Relaxed structures from a DFT study of interstitial Si in CeO2 (Fm-3m)

They can include metastable forms and reference structures, such as a clean host or a free molecule. Learned potentials proposed many of the starting structures, and made any amorphous part.

A periodic cell (Ce20O40Si, charge +2), relaxed in r2SCAN with forces of up to 0.34 eV/Å left:
61
Lattice="-2.7188 5.4377 8.1565 8.1565 5.4377 2.7188 -8.1565 5.4377 -2.7188" pbc="T T T"
O -6.477 4.588 -1.658
O -6.886 7.02 -1.319
O -4.008 3.985 -1.227
Ce -2.726 2.731 0.002
Ce -0.079 5.502 0.027
Ce -2.748 8.158 0.077
Ce -5.363 5.313 0.403
O 1.365 4.301 1.325
O -4.056 6.784 1.341
O 4.074 4.034 1.372
O -1.357 4.077 1.367
O -6.783 6.754 1.395
O 1.331 7.056 1.386
O -1.321 9.448 1.362
O -4.065 9.523 1.362
O -4.037 4.044 1.512
O -1.378 6.775 1.479
Ce 7.789 5.352 2.637
Ce -0.046 2.776 2.736
Ce 2.724 5.5 2.748
Ce -5.454 8.176 2.711
Ce -2.742 10.895 2.727
Ce -2.682 5.429 2.821
Ce -0.076 8.081 2.834
O -4.097 6.823 4.041
O 6.72 6.753 4.044
O -9.628 9.406 4.014
O 1.331 9.441 4.043
O 1.367 4.044 4.081
O -1.347 4.104 4.075
O 1.326 6.738 4.079
O 4.039 6.803 4.095
O -4.117 9.513 4.067
O -1.406 9.549 4.06
O -6.848 9.576 4.138
O -4.035 12.2 4.121
O -1.352 12.282 4.055
O -1.374 6.817 4.281
Ce 0.048 5.383 5.412
Ce -2.79 8.24 5.377
Ce -5.395 10.838 5.429
Ce -0.064 10.947 5.38
Ce 2.726 8.085 5.509
Ce -2.741 13.588 5.456
Si -8.669 11.462 5.986
O -7.225 11.947 6.529
O -4.022 6.822 6.735
O -1.389 9.482 6.742
O 1.364 9.662 6.734
O 1.464 6.885 6.759
O -4.055 9.545 6.782
O -1.416 12.167 6.806
O 1.328 12.309 6.775
O 4.085 9.522 6.861
O -4.254 12.25 6.872
O -1.012 6.476 7.236
Ce 0.04 8.607 8.083
Ce 2.719 10.94 8.083
Ce 0.014 13.549 8.13
O 3.949 9.508 9.515
O 1.367 12.177 9.488

A periodic cell (Ce20O40Si, charge +4), relaxed in r2SCAN with forces of up to 0.14 eV/Å left:
61
Lattice="-2.7188 5.4377 8.1565 8.1565 5.4377 2.7188 -8.1565 5.4377 -2.7188" pbc="T T T"
O -6.729 6.741 -1.27
Ce -5.363 5.365 -0.09
Ce -2.72 2.675 -0.004
Ce -2.719 8.197 -0.002
Ce -0.074 5.37 0.08
O 1.308 4.006 1.303
O -4.073 4.071 1.262
O 1.29 6.741 1.264
O -4.213 6.783 1.327
O -1.305 9.511 1.348
O 4.022 4.073 1.366
O -1.455 6.802 1.354
O 1.409 9.444 1.409
O -3.976 9.497 1.385
O -1.389 4.091 1.491
O 4.049 6.815 1.458
O -7.181 7.209 1.775
Ce 0.005 2.667 2.505
Ce -2.806 5.506 2.644
Ce 2.717 5.423 2.746
Si -8.155 8.156 2.715
Ce -5.225 8.205 2.722
Ce -0.04 8.158 2.678
Ce -2.688 10.89 2.719
O -7.216 9.102 3.69
O -1.431 12.071 3.924
O 1.511 4.24 4.002
O -1.386 6.636 4.048
O 6.827 6.815 3.972
O -4.025 6.868 4.027
O 1.388 9.675 4.049
O 4.088 6.8 4.131
O 1.332 6.955 4.064
O -1.37 9.357 4.103
O -4.17 9.57 4.143
O -9.669 9.677 4.147
O -4.131 12.306 4.125
O -0.941 3.664 4.461
Ce 0.001 5.678 5.435
Ce 2.759 8.154 5.394
Ce 0.001 10.634 5.434
Ce -2.933 13.643 5.431
Ce -2.757 8.156 5.476
Ce -5.35 10.944 5.508
O -0.974 12.647 6.374
O -4.087 6.799 6.739
O -6.765 9.529 6.659
O 4.17 9.571 6.728
O 1.387 6.636 6.821
O -1.332 6.954 6.804
O 1.37 9.356 6.766
O -1.386 9.676 6.821
O -6.701 12.24 6.797
O -3.944 12.221 6.825
O -4.082 9.508 6.891
O 1.433 12.072 6.945
Ce 0.042 8.156 8.191
Ce 2.685 10.891 8.151
Ce -0.005 13.544 8.367
O 3.974 9.498 9.484
Ce 5.44 10.858 10.842

A periodic cell (Ce20O40Si, charge +3, atomic moments summing to 0.9 μB), relaxed in r2SCAN:
61
Lattice="-2.7188 5.4377 8.1565 8.1565 5.4377 2.7188 -8.1565 5.4377 -2.7188" pbc="T T T"
O -6.469 4.576 -1.663
O -6.888 7.017 -1.309
O -4 3.988 -1.228
Ce -2.727 2.731 0
Ce -0.076 5.5 0.026
Ce -2.749 8.162 0.075
Ce -5.361 5.315 0.407
O 1.363 4.298 1.326
O 4.07 4.049 1.37
O -1.359 4.077 1.36
O -6.786 6.753 1.4
O -4.061 6.784 1.356
O 1.331 7.056 1.385
O -4.077 9.531 1.37
O -1.319 9.451 1.369
O -4.04 4.036 1.511
O -1.374 6.766 1.485
Ce 7.788 5.354 2.636
Ce -0.054 2.779 2.737
Ce 2.722 5.498 2.743
Ce -5.458 8.179 2.71
Ce -2.745 10.896 2.72
Ce -2.687 5.421 2.816
Ce -0.078 8.078 2.832
O -4.097 6.828 4.042
O 6.713 6.76 4.046
O -9.619 9.4 4.008
O 1.326 9.44 4.044
O 1.362 4.045 4.082
O -1.346 4.106 4.072
O 1.32 6.73 4.078
O 4.032 6.798 4.089
O -4.12 9.517 4.07
O -1.412 9.546 4.061
O -6.844 9.578 4.143
O -4.033 12.201 4.117
O -1.351 12.276 4.059
O -1.376 6.813 4.282
Ce 0.048 5.374 5.419
Ce -2.795 8.242 5.383
Ce -5.395 10.844 5.43
Ce -0.063 10.947 5.382
Ce 2.728 8.085 5.505
Ce -2.741 13.59 5.457
Si -8.663 11.46 5.984
O -7.213 11.951 6.529
O -4.031 6.828 6.734
O -1.387 9.482 6.741
O 1.366 9.667 6.735
O 1.47 6.887 6.753
O -4.055 9.549 6.777
O -1.408 12.166 6.808
O 1.331 12.312 6.776
O 4.085 9.524 6.86
O -4.238 12.238 6.865
O -1.007 6.478 7.227
Ce 0.043 8.606 8.085
Ce 2.724 10.943 8.092
Ce 0.016 13.548 8.129
O 3.954 9.506 9.506
O 1.362 12.184 9.487

A periodic cell (Ce39O78Si, charge +4), relaxed in r2SCAN:
118
Lattice="-8.1565 5.4377 8.1565 -8.1565 -8.1565 5.4377 8.1565 5.4377 8.1565" pbc="T T T"
O -1.336 -1.402 1.337
Ce -2.627 -0.095 2.622
O -1.331 -1.388 4.039
O -4.045 -1.272 4.048
O -1.476 1.325 4.036
O -4.083 -4.079 4.078
O 1.298 1.363 4.063
O -4.482 1.762 4.489
Ce -2.715 -2.737 5.423
Ce -5.439 -0.245 5.443
Ce 0.026 -0.007 5.416
Si -5.437 2.718 5.439
Ce -2.474 2.725 5.435
Ce 2.719 2.717 5.436
Ce -5.444 -5.404 5.46
O -6.392 1.765 6.393
O -4.489 3.676 6.396
O -6.764 -6.773 6.784
O -4.094 -4.101 6.803
O -6.804 -4.034 6.802
O -4.109 -1.46 6.778
O -6.835 -1.252 6.836
O -1.384 -1.336 6.755
O -1.243 1.398 6.768
O 1.422 1.364 6.793
O -1.475 4.116 6.839
O 1.297 4.072 6.811
O 4.012 4.073 6.791
O -3.95 1.232 6.937
O -6.945 4.209 6.911
Ce -8.133 -5.436 8.124
Ce 2.716 5.395 8.14
Ce -5.434 -2.735 8.196
Ce -8.248 -0.098 8.25
Ce -2.733 0.02 8.165
Ce 0.022 2.715 8.188
Ce -5.433 2.717 8.401
O -6.83 1.326 9.43
O -4.041 4.114 9.408
O -9.392 -4.115 9.544
O -6.731 -4.084 9.52
O -4.015 -4.064 9.52
O -6.831 -1.384 9.537
O -4.113 -1.347 9.541
O -1.391 -1.328 9.48
O -9.544 1.32 9.544
O 1.352 1.314 9.51
O -1.366 1.398 9.519
O -1.328 4.114 9.546
O 1.393 4.052 9.53
O 4.113 4.056 9.491
O -9.54 -1.382 9.557
O -4.107 1.392 9.615
O -6.764 4.058 9.609
Ce -8.128 -2.711 10.897
Ce -2.743 -2.687 10.877
Ce -10.871 0.018 10.889
Ce -5.432 -0.025 10.912
Ce -0.027 0.023 10.871
Ce -8.161 2.705 10.893
Ce -2.692 2.723 10.9
Ce 2.713 2.683 10.852
Ce 0.014 5.429 10.896
Ce -5.442 5.475 10.89
O 1.229 6.665 12.104
O -6.782 -1.367 12.213
O -1.353 -1.357 12.196
O -9.516 1.36 12.235
O -6.792 1.358 12.235
O -4.065 1.359 12.24
O -1.359 1.359 12.235
O 1.345 1.359 12.235
O -4.072 4.082 12.191
O -4.142 6.8 12.239
O -12.201 -1.446 12.265
O -4.071 -1.366 12.279
O -9.487 -1.33 12.273
O 1.389 3.982 12.268
O -6.784 4.084 12.255
O -1.353 4.075 12.273
O -1.476 6.827 12.272
Ce -8.162 0.013 13.576
Ce -2.693 -0.004 13.573
Ce -5.431 2.741 13.561
Ce -0.026 2.695 13.598
Ce -2.741 5.406 13.591
Ce -0.245 8.162 13.597
Ce -10.785 -2.625 13.691
O -1.329 -1.396 14.922
O -6.766 -1.344 14.853
O -4.109 1.323 14.865
O -9.545 1.398 14.924
O -6.831 4.1 14.931
O -4.112 4.064 14.929
O -4.017 6.781 14.947
O -1.482 9.488 14.917
O -12.201 -1.34 14.976
O -9.494 -1.319 14.976
O -1.366 1.321 14.952
O -6.832 1.387 15.043
O -1.39 4.048 14.988
O -1.245 6.757 14.99
O -4.042 -1.4 15.063
Ce -5.439 -0.013 16.07
Ce -8.248 2.816 16.218
Ce -10.903 0.022 16.306
Ce -2.733 2.697 16.305
Ce -5.435 5.452 16.272
Ce -2.747 8.133 16.32
O -9.4 1.403 17.638
O -3.929 1.488 17.557
O -6.836 3.969 17.634
O -4.11 4.178 17.688
O -4.093 6.818 17.666
O -6.384 0.952 18.072
Ce -5.438 2.963 19.026
O -6.765 4.173 20.357
Ce -8.142 2.727 21.728

A periodic cell (Ce20O40Si, charge +4), relaxed in HSE06:
61
Lattice="-2.7188 5.4377 8.1565 8.1565 5.4377 2.7188 -8.1565 5.4377 -2.7188" pbc="T T T"
O -6.733 6.714 -1.265
Ce -5.352 5.345 -0.104
Ce -2.719 2.675 -0.003
Ce -2.718 8.199 -0.003
Ce -0.084 5.348 0.098
O -4.075 4.054 1.25
O 1.294 3.964 1.303
O 1.294 6.715 1.259
O -4.227 6.772 1.335
O 4.01 4.09 1.363
O -1.467 6.82 1.354
O 1.425 9.402 1.409
O -3.962 9.472 1.385
O -1.291 9.528 1.352
O -1.38 4.103 1.505
O 4.05 6.84 1.473
O -7.177 7.225 1.781
Ce 0 2.647 2.492
Ce -2.82 5.528 2.631
Si -8.156 8.156 2.716
Ce -5.213 8.226 2.717
Ce -0.048 8.157 2.673
Ce -2.674 10.895 2.719
Ce 2.715 5.417 2.76
O -7.222 9.087 3.695
O -1.42 12.029 3.898
O 1.536 4.282 4.014
O 6.827 6.84 3.959
O -4.025 6.909 4.01
O 1.385 9.713 4.048
O -1.386 6.598 4.05
O 4.084 6.783 4.144
O 1.32 6.989 4.074
O -1.36 9.322 4.115
O -4.176 9.597 4.14
O -9.693 9.719 4.135
O -4.131 12.347 4.14
O -0.935 3.649 4.455
Ce 0 5.688 5.434
Ce 2.762 8.154 5.386
Ce 0.001 10.624 5.435
Ce -2.944 13.664 5.436
Ce -2.761 8.154 5.483
Ce -5.336 10.965 5.52
O -0.979 12.662 6.369
O -6.775 9.54 6.645
O -4.083 6.783 6.726
O 4.176 9.597 6.73
O 1.386 6.598 6.82
O -1.319 6.99 6.796
O 1.361 9.322 6.754
O -1.385 9.713 6.821
O -3.93 12.209 6.815
O -6.69 12.258 6.796
O -4.08 9.491 6.901
O 1.42 12.03 6.972
Ce 0.049 8.158 8.197
Ce 2.673 10.896 8.151
Ce 0 13.522 8.379
O 3.961 9.472 9.484
Ce 5.44 10.851 10.827

A periodic cell (Ce20O40Si, charge +3, net moment 1 μB), relaxed in HSE06 with forces of up to 0.12 eV/Å left:
61
Lattice="-2.7188 5.4377 8.1565 8.1565 5.4377 2.7188 -8.1565 5.4377 -2.7188" pbc="T T T"
O -6.726 6.707 -1.244
Ce -5.352 5.337 -0.094
Ce -2.72 2.676 -0.004
Ce -2.719 8.197 -0.003
Ce -0.083 5.339 0.085
O -4.068 4.055 1.25
O 1.289 6.707 1.238
O 1.295 3.966 1.279
O -4.219 6.773 1.344
O -1.459 6.816 1.32
O 4.009 4.088 1.359
O 1.425 9.403 1.426
O -3.946 9.479 1.383
O -1.289 9.527 1.353
O -1.373 4.108 1.514
O 4.043 6.845 1.479
O -7.164 7.197 1.792
Ce 0.021 2.652 2.494
Ce -2.811 5.549 2.641
Si -8.154 8.126 2.717
Ce -0.051 8.149 2.678
Ce -5.211 8.235 2.701
Ce -2.662 10.897 2.722
Ce 2.725 5.42 2.752
O -7.213 9.047 3.697
O 1.575 4.195 3.947
O -1.375 12.005 3.874
O -1.456 6.686 3.981
O 6.835 6.847 3.951
O -4.072 6.906 4.022
O 1.389 7.005 4.008
O 4.109 6.781 4.144
O -1.359 9.335 4.116
O -4.178 9.601 4.133
O 1.393 9.707 4.057
O -4.082 12.343 4.128
O -9.737 9.641 4.188
O -0.938 3.604 4.453
Ce -0.006 5.665 5.431
Ce 2.764 8.143 5.391
Ce 0.001 10.616 5.434
Ce -2.765 8.149 5.477
Ce -5.347 10.987 5.506
Ce -2.943 13.672 5.45
O -0.99 12.637 6.361
O -6.782 9.546 6.637
O -4.104 6.782 6.724
O 4.181 9.602 6.737
O 1.362 9.339 6.75
O -1.395 9.711 6.806
O -3.939 12.211 6.806
O -6.696 12.253 6.83
O 1.459 6.685 6.888
O -1.383 7.009 6.863
O -4.089 9.492 6.901
O 1.377 12.009 6.996
Ce 2.663 10.898 8.147
Ce 0.054 8.146 8.186
Ce -0.016 13.526 8.377
O 3.944 9.479 9.486
Ce 5.434 10.858 10.834

A periodic cell (Ce20O40Si, charge +2), relaxed in HSE06:
61
Lattice="-2.7188 5.4377 8.1565 8.1565 5.4377 2.7188 -8.1565 5.4377 -2.7188" pbc="T T T"
O -6.474 4.593 -1.663
O -6.888 7.039 -1.326
O -4 3.967 -1.213
Ce -2.734 2.731 -0.006
Ce -0.081 5.495 0.031
Ce -2.729 8.176 0.102
Ce -5.356 5.302 0.417
O 1.376 4.323 1.313
O -4.065 6.789 1.324
O 4.069 4.017 1.363
O -1.357 4.051 1.363
O -6.778 6.716 1.402
O 1.336 7.087 1.387
O -1.314 9.441 1.356
O -4.087 9.542 1.372
O -4.043 4.061 1.516
O -1.366 6.749 1.482
Ce 7.776 5.363 2.635
Ce -0.06 2.783 2.733
Ce 2.733 5.5 2.749
Ce -5.46 8.174 2.709
Ce -2.748 10.899 2.716
Ce -2.691 5.422 2.819
Ce -0.081 8.057 2.848
O 6.706 6.737 4.045
O -4.107 6.799 4.039
O -9.616 9.373 3.996
O 1.347 9.424 4.039
O 1.343 4.017 4.084
O -1.353 4.13 4.063
O 1.313 6.706 4.08
O 4.026 6.824 4.099
O -4.125 9.512 4.079
O -6.845 9.601 4.143
O -1.408 9.568 4.064
O -4.025 12.186 4.123
O -1.339 12.308 4.062
O -1.371 6.823 4.278
Ce 0.058 5.36 5.41
Ce -2.806 8.262 5.362
Ce -5.387 10.844 5.428
Ce -0.072 10.954 5.381
Ce 2.737 8.075 5.52
Ce -2.734 13.595 5.459
Si -8.67 11.469 5.983
O -7.219 11.935 6.517
O -4.021 6.841 6.74
O 1.49 6.913 6.745
O -1.381 9.454 6.743
O 1.356 9.678 6.743
O -4.057 9.571 6.776
O -1.425 12.144 6.806
O 1.316 12.33 6.78
O 4.087 9.499 6.866
O -4.258 12.252 6.867
O -0.994 6.462 7.222
Ce 0.047 8.624 8.084
Ce 2.725 10.952 8.088
Ce 0.015 13.544 8.131
O 3.966 9.527 9.525
O 1.356 12.169 9.495

A periodic cell (Ce20O40Si, charge +2, net moment 2 μB), relaxed in HSE06 with forces of up to 0.21 eV/Å left:
61
Lattice="-2.7188 5.4377 8.1565 8.1565 5.4377 2.7188 -8.1565 5.4377 -2.7188" pbc="T T T"
O -6.48 4.625 -1.665
O -4.024 3.961 -1.222
Ce -2.738 2.732 -0.002
Ce -0.082 5.505 0.016
Ce -2.765 8.131 0.05
Ce -5.359 5.294 0.42
O 1.365 4.356 1.334
O 1.276 1.648 1.383
O -1.348 4.022 1.393
O -6.8 6.718 1.394
O -4.117 6.737 1.395
O 1.325 7.125 1.391
O -1.284 9.449 1.37
O -4.128 9.574 1.403
O -4.035 4.042 1.503
O -1.357 6.702 1.499
Ce 7.761 5.333 2.643
Ce -0.07 2.774 2.742
Ce 2.73 5.506 2.747
Ce -5.457 8.172 2.723
Ce -2.748 10.873 2.725
Ce -2.691 5.403 2.819
Ce -0.088 8.053 2.837
O -4.131 6.754 4.027
O -9.609 9.392 4.004
O 1.359 9.409 4.032
O -1.356 9.595 4.033
O 1.332 4.004 4.09
O -1.349 4.1 4.074
O 1.337 6.692 4.079
O 6.711 6.721 4.066
O 4.036 6.815 4.075
O -4.159 9.521 4.063
O -6.851 9.604 4.145
O -4.018 12.176 4.087
O -1.346 12.302 4.067
O -1.315 6.76 4.221
Ce 0.055 5.352 5.412
Ce -2.772 8.213 5.419
Ce -5.364 10.832 5.432
Ce -0.069 10.964 5.377
Ce 2.737 8.067 5.517
Ce -2.729 13.587 5.466
Si -8.674 11.499 5.979
O -7.216 11.945 6.523
O 1.488 6.92 6.75
O 1.365 9.695 6.727
O -4.11 6.787 6.799
O -1.342 9.546 6.791
O 4.088 9.482 6.849
O -4.16 12.224 6.787
O -1.388 12.174 6.813
O 1.328 12.35 6.777
O -4.098 9.595 6.856
O -1.007 6.488 7.215
Ce 0.049 8.657 8.085
Ce 2.722 10.951 8.08
Ce 0.01 13.56 8.125
O 1.331 9.532 9.476
O 3.99 9.556 9.472
O 1.329 12.183 9.477

A periodic cell (Ce20O40Si, charge +3, net moment 1 μB), relaxed in HSE06:
61
Lattice="-2.7188 5.4377 8.1565 8.1565 5.4377 2.7188 -8.1565 5.4377 -2.7188" pbc="T T T"
O -6.462 4.603 -1.664
O -6.886 7.056 -1.318
O -3.984 3.982 -1.229
Ce -2.735 2.731 -0.011
Ce -0.077 5.498 0.019
Ce -2.765 8.139 0.063
Ce -5.365 5.297 0.43
O 1.364 4.345 1.311
O -1.354 4.034 1.363
O -6.801 6.722 1.406
O -4.12 6.735 1.417
O 1.341 7.111 1.39
O -1.275 9.465 1.388
O -4.132 9.58 1.418
O -4.043 4.042 1.507
O -1.348 6.707 1.531
Ce 7.778 5.34 2.641
Ce -0.069 2.779 2.731
Ce 2.724 5.508 2.749
Ce -5.469 8.178 2.711
Ce -2.755 10.89 2.709
Ce -2.699 5.41 2.823
Ce -0.091 8.054 2.843
O 6.697 6.729 4.04
O -9.601 9.365 3.996
O 1.33 9.421 4.036
O 1.327 4.005 4.078
O -1.35 4.119 4.061
O 1.305 6.694 4.075
O -4.096 6.82 4.065
O 4.02 6.819 4.075
O -4.124 9.497 4.095
O -6.837 9.603 4.133
O -1.427 9.555 4.069
O -4.022 12.18 4.088
O -1.344 12.296 4.054
O -1.38 6.826 4.299
Ce 0.049 5.359 5.417
Ce -2.807 8.252 5.378
Ce -5.373 10.846 5.428
Ce -0.074 10.955 5.376
Ce 2.729 8.069 5.514
Ce -2.73 13.586 5.458
Si -8.665 11.484 5.991
O -7.212 11.952 6.532
O -4.021 6.833 6.747
O -1.382 9.459 6.74
O 1.353 9.697 6.736
O 1.49 6.914 6.753
O -4.046 9.548 6.78
O -1.382 12.138 6.813
O -4.164 12.206 6.803
O 1.339 12.342 6.777
O 4.078 9.509 6.854
O -0.995 6.465 7.227
Ce 0.047 8.638 8.079
Ce 2.726 10.957 8.091
Ce 0.022 13.552 8.129
O 1.323 9.534 9.475
O 3.99 9.565 9.481
O 1.363 12.188 9.482

A periodic cell (Ce20O40Si, charge +4), relaxed in DD-RSH-CAM with forces of up to 0.12 eV/Å left:
61
Lattice="-2.7188 5.4377 8.1565 8.1565 5.4377 2.7188 -8.1565 5.4377 -2.7188" pbc="T T T"
O -6.753 6.685 -1.263
Ce -5.354 5.328 -0.116
Ce -2.72 2.669 -0.003
Ce -2.718 8.205 -0.003
Ce -0.083 5.328 0.11
O 1.306 3.937 1.309
O -4.07 4.017 1.254
O -4.232 6.741 1.346
O 1.316 6.685 1.258
O -1.462 6.857 1.348
O 4.017 4.14 1.355
O -3.973 9.436 1.366
O 1.413 9.374 1.402
O -1.298 9.578 1.359
O -1.369 4.132 1.511
O 4.07 6.875 1.462
O -7.176 7.244 1.786
Ce -0.007 2.64 2.492
Ce -2.832 5.546 2.633
Si -8.157 8.156 2.716
Ce -5.212 8.233 2.709
Ce -0.052 8.159 2.673
Ce -2.672 10.898 2.719
Ce 2.716 5.413 2.763
O -7.226 9.068 3.696
O -1.391 11.993 3.904
O 1.531 4.317 4.044
O -1.392 6.573 4.041
O -4.031 6.936 4.022
O 6.807 6.876 3.97
O 1.392 9.738 4.041
O 4.076 6.734 4.137
O 1.318 7.019 4.081
O -1.353 9.291 4.117
O -4.178 9.627 4.119
O -9.689 9.755 4.106
O -4.125 12.375 4.129
O -0.931 3.629 4.454
Ce 0 5.683 5.434
Ce 2.761 8.152 5.383
Ce 0 10.628 5.435
Ce -2.944 13.672 5.443
Ce -2.762 8.152 5.486
Ce -5.324 10.984 5.518
O -0.98 12.682 6.366
O -6.787 9.572 6.64
O -4.076 6.734 6.734
O 1.393 6.573 6.828
O -1.317 7.02 6.788
O 1.354 9.292 6.752
O 4.178 9.626 6.751
O -1.395 9.738 6.827
O -3.924 12.177 6.804
O -6.695 12.295 6.802
O -4.087 9.453 6.897
O 1.391 11.995 6.967
Ce 0.053 8.16 8.196
Ce 2.672 10.898 8.15
Ce 0.008 13.514 8.379
O 3.973 9.436 9.504
Ce 5.441 10.851 10.826

A periodic cell (Ce20O40Si, charge +3, net moment 1 μB), relaxed in DD-RSH-CAM with forces of up to 0.13 eV/Å left:
61
Lattice="-2.7188 5.4377 8.1565 8.1565 5.4377 2.7188 -8.1565 5.4377 -2.7188" pbc="T T T"
O -6.467 4.631 -1.655
O -3.992 3.973 -1.247
Ce -2.733 2.734 -0.014
Ce -0.075 5.486 0.017
Ce -2.771 8.138 0.055
Ce -5.363 5.292 0.43
O 1.377 4.367 1.297
O 1.276 1.648 1.392
O -1.348 3.995 1.368
O -6.803 6.694 1.412
O -4.131 6.756 1.424
O 1.347 7.143 1.397
O -1.255 9.444 1.389
O -4.139 9.609 1.417
O -4.025 4.071 1.497
O -1.332 6.664 1.532
Ce 7.776 5.332 2.642
Ce -0.075 2.781 2.737
Ce 2.73 5.517 2.741
Ce -5.479 8.166 2.708
Ce -2.753 10.89 2.703
Ce -2.699 5.407 2.827
Ce -0.097 8.042 2.853
O 6.696 6.693 4.043
O -9.6 9.346 4.011
O 1.348 9.399 4.036
O 1.319 3.978 4.076
O -1.357 4.146 4.072
O 1.307 6.67 4.078
O -4.095 6.789 4.07
O 4.024 6.853 4.069
O -4.134 9.467 4.102
O -6.834 9.617 4.117
O -1.429 9.584 4.069
O -4.025 12.146 4.072
O -1.348 12.328 4.06
O -1.378 6.851 4.298
Ce 0.053 5.357 5.416
Ce -2.819 8.262 5.375
Ce -5.379 10.846 5.418
Ce -0.083 10.958 5.378
Ce 2.739 8.058 5.515
Ce -2.734 13.585 5.462
Si -8.673 11.501 6.003
O -7.22 11.948 6.53
O -1.384 9.436 6.731
O 1.352 9.715 6.733
O -4.021 6.846 6.759
O 1.489 6.932 6.763
O 4.071 9.469 6.849
O -4.052 9.568 6.789
O -1.38 12.115 6.817
O -4.157 12.223 6.782
O 1.339 12.363 6.789
O -0.992 6.447 7.238
Ce 0.056 8.639 8.068
Ce 2.722 10.958 8.092
Ce 0.022 13.562 8.135
O 1.317 9.548 9.463
O 3.99 9.579 9.473
O 1.37 12.182 9.492

A periodic cell (Ce20O40Si, charge +3, net moment 1 μB), relaxed in DD-RSH-CAM:
61
Lattice="-2.7188 5.4377 8.1565 8.1565 5.4377 2.7188 -8.1565 5.4377 -2.7188" pbc="T T T"
O -3.983 6.854 -1.328
O -6.746 6.684 -1.24
Ce -5.352 5.32 -0.109
Ce -2.718 2.673 -0.004
Ce -2.718 8.202 -0.004
Ce -0.084 5.321 0.101
O -4.066 4.019 1.249
O 1.309 6.684 1.233
O 1.303 3.941 1.282
O 4.011 4.134 1.35
O -1.454 6.854 1.32
O -4.223 6.748 1.352
O -3.947 9.447 1.365
O 1.417 9.378 1.427
O -1.29 9.572 1.362
O -1.362 4.14 1.524
O 4.06 6.885 1.47
O -7.161 7.213 1.8
Ce 0.015 2.648 2.5
Ce -2.826 5.567 2.645
Si -8.156 8.125 2.715
Ce -5.214 8.25 2.686
Ce -0.057 8.153 2.681
Ce -2.657 10.905 2.724
Ce 2.724 5.42 2.752
O -7.216 9.02 3.698
O -1.33 11.964 3.87
O 1.584 4.217 3.973
O -1.479 6.663 3.98
O -4.092 6.934 4.034
O 6.818 6.885 3.96
O 1.392 7.026 4.002
O 4.099 6.736 4.137
O -1.353 9.305 4.119
O -4.178 9.631 4.113
O 1.405 9.731 4.056
O -4.064 12.372 4.115
O -9.74 9.656 4.175
O -0.939 3.582 4.451
Ce 0.001 5.661 5.434
Ce 2.765 8.141 5.389
Ce 0.001 10.619 5.434
Ce -2.764 8.142 5.478
Ce -5.329 11.005 5.504
Ce -2.941 13.688 5.463
O -0.994 12.652 6.35
O -6.793 9.578 6.625
O -4.097 6.736 6.731
O 1.355 9.305 6.748
O 4.179 9.631 6.755
O -1.406 9.731 6.811
O -3.932 12.185 6.796
O 1.48 6.663 6.888
O -1.39 7.028 6.865
O -4.09 9.456 6.899
O 1.33 11.964 7
Ce 2.659 10.905 8.144
Ce 0.059 8.153 8.186
Ce -0.013 13.522 8.369
O 3.948 9.447 9.502
Ce 5.434 10.857 10.835

A periodic cell (Ce20O40Si, charge +2), relaxed in DD-RSH-CAM with forces of up to 0.15 eV/Å left:
61
Lattice="-2.7188 5.4377 8.1565 8.1565 5.4377 2.7188 -8.1565 5.4377 -2.7188" pbc="T T T"
O -6.514 4.627 -1.644
O -4.015 3.942 -1.233
Ce -2.732 2.699 -0.012
Ce -0.092 5.5 0.033
Ce -2.725 8.244 0.101
Ce -5.337 5.29 0.406
O 1.402 4.387 1.28
O -4.072 6.809 1.309
O 1.306 1.675 1.38
O -1.337 4.03 1.358
O 4.081 3.964 1.367
O -6.777 6.675 1.4
O 1.297 7.154 1.377
O -1.29 9.393 1.383
O -4.146 9.533 1.431
O -4.016 4.088 1.5
O -1.371 6.717 1.508
Ce -0.079 2.774 2.733
Ce 7.72 5.377 2.653
Ce 2.785 5.489 2.749
Ce -5.476 8.157 2.706
Ce -2.743 10.901 2.679
Ce -2.698 5.415 2.816
Ce -0.072 8.041 2.865
O -4.107 6.768 4.028
O -9.538 9.33 3.982
O 1.369 9.396 4.046
O 1.314 3.97 4.086
O -1.367 4.157 4.06
O 1.315 6.662 4.074
O 6.772 6.757 4.116
O 4.029 6.871 4.104
O -4.125 9.471 4.096
O -6.813 9.631 4.128
O -1.405 9.595 4.064
O -4.028 12.144 4.115
O -1.333 12.336 4.086
O -1.373 6.847 4.288
Ce 0.061 5.346 5.412
Ce -2.818 8.273 5.359
Ce -5.387 10.852 5.43
Ce -0.075 10.958 5.384
Ce 2.743 8.077 5.525
Ce -2.734 13.596 5.462
Si -8.702 11.48 5.989
O -7.237 11.893 6.495
O -4.012 6.883 6.727
O -1.381 9.417 6.72
O 1.471 6.954 6.757
O 4.071 9.467 6.848
O -4.051 9.605 6.776
O 1.35 9.718 6.76
O -1.436 12.102 6.806
O 1.313 12.362 6.772
O -4.275 12.277 6.878
O -1.01 6.438 7.227
Ce 0.049 8.617 8.067
Ce 2.719 10.943 8.139
Ce 0.01 13.554 8.128
O 4.033 9.509 9.476
O 1.296 12.166 9.454
